Calculated properties

## ZnTe (F-43m), (110) surface plane
HSE06, as a correction to r2SCAN+rVV10 results
ionization energy (HSE06): 5.63 eV
electron affinity χ calculated with HSE06: 3.31 eV
lab value: ionisation energy 5.76 eV ((110) face); ZnTe (cubic, F-43m): electron affinity 3.53 eV (298 K)